DFT results

[PBE] hcp ruthenium metal in #194, neutral B interstitial defect, calculated in a cell of 36 atoms: maximum host-atom displacement = 0.118 Å
[PET-OMat-S (machine-learned potential)] orthorhombic MgSiN2 in Pna21: cell volume per atom = 10.9 A^3/atom
[MACE-MPA-0 (machine-learned potential)] HfZrCN in R3m, (11-20) surface, 8.2 Å film: γ_surf = 2.87 J m-2
[LDA] (0001)-oriented CoNi3 surface in #194, slab thickness = 6.0 Å: computed E_g = 0.00 eV
[PBE+D3(BJ)] (11-20)-oriented Ga2AlB2P5 surface in #160, slab thickness = 7.2 Å: ionization energy = 5.25 eV
[r2SCAN] Ga2AlP3 in #186, Se at the P position (next to 3 Al and 1 Ga), sublattice concentration 1/18 (remark: doubtful: it includes the strain energy of another functional's geometry): energy of substitution = 0.84 eV
[r2SCAN] CoNiSi4 in #166: mean density of states in a window of roughly ±0.4 eV centred on E_F = 0.170 states/eV per atom
[TPSS] (111)-oriented antifluorite dipotassium sulfide surface, slab thickness = 8.5 Å (remark: doubtful: it includes the strain energy of another functional's geometry): γ_surf = 0.15 J m-2
[PBEsol] (100)-oriented CoFe surface in #65, slab thickness = 5.6 Å: mean density of states in a window of roughly ±0.2 eV centred on E_F = 1.086 states/eV per atom, degree of spin polarisation around E_F = -66.55 %, largest on-site spin moment = 2.892 Bohr magnetons
[PW91] strontiofluorite (strontium fluoride), (110) face, slab thickness = 10.4 Å: electron affinity χ = 1.14 eV
[PBE] Na2Li4CdCl8 in #139: Debye temperature Θ_D from the average sound velocity = 267.6 K
[r2SCAN] Ca2SeSO6 in #31 (remark: doubtful: it includes the strain energy of another functional's geometry): ΔE_f = -2.17 eV per atom
[HSE06] Mo2S3Se in #31: computed max. energy gap near E_F = 1.246 eV, computed gap between the highest occupied and lowest unoccupied levels = 1.246 eV; vs observed: Mo2S3Se (alloy, P63/mmc): optical gap = 1.79 eV (1 layer, photoluminescence)
[PBE+D3(BJ)] InGaSe2 in #156, Zn at the Ga position (site 1 of 2), sublattice concentration 1/8 (remark: doubtful: the moment doesn't fit the electron count, so bands are partly filled on this k-mesh): net spin magnetisation per cell = 0.553 Bohr magnetons, largest on-site spin moment = 0.020 Bohr magnetons
[PBE] (0001)-oriented hcp copper surface in #194, slab thickness = 8.3 Å: WF = 4.83 eV; vs observed: Cu (phase not stated): work function = 4.48 eV (approximate, surface state affects value, photoelectric threshold)
[WC] ZrTiN2 in Pmmn: computed E_g = 0.00 eV
[PBE+D4] (11-20)-oriented wurtzite indium(III) phosphide surface in #186, slab thickness = 6.3 Å: ionization energy = 5.47 eV; vs observed: InP (F-43m): ionisation energy = 5.85 eV
[r2SCAN] BaSr3Ca2Mo2O12 in #115: density ρ = 5.020 g cm⁻³, mean distance to the closest neighbouring atom = 2.145 Å, lattice parameter a = 5.869 Å, c = 8.298 Å, avg. distance from Ba to its 12 NNs = 2.961 Å, avg. distance from Sr to its 12 NNs = 2.932 Å
[PBE+D3(BJ)] (0001)-oriented alpha-gallia surface in #167, slab thickness = 9.0 Å: ionization energy = 7.00 eV
[PBEsol] (010)-oriented TaW surface in #65, slab thickness = 13.9 Å: WF = 4.88 eV
[PBEsol] InAl2P3 in P3m1, under -2.4% of biaxial strain in the (0001) plane ({111} on the underlying cubic axes): lattice parameter a = 3.866 Å, c = 9.857 Å
[PBEsol] Cs2PdPt2S4 in #12: ΔE_f = -0.79 eV per atom
[PBE] (110)-oriented HfZrCrN3 surface in #107, slab thickness = 9.0 Å: net magnetization = 0.48 μ_B/atom
[vdW-DF-cx] Ni2GeSi in Pmm2: mean density of states in a window of roughly ±0.2 eV centred on E_F = 0.321 states/eV per atom, average electron speed at the Fermi level = 5.745 10⁵ m/s